L12 Ni3In (compare: mixture) was studied in RPBE, where its RPBE equilibrium volume equals 13.52 Å^3/atom, its ΔE_f (RPBE) equals -0.029 eV per atom and its maximum local magnetic moment (RPBE) equals 0.28 μB. Measurements on Ni3In (P63/mmc) find a formation enthalpy of -47.1 kJ/mol (at 298 K). cubic PtSbS (P2_13) (compare: mixture) was studied in RPBE, where its RPBE equilibrium volume equals 21.10 Å^3/atom and its ΔE_f (RPBE) equals -0.334 eV per atom.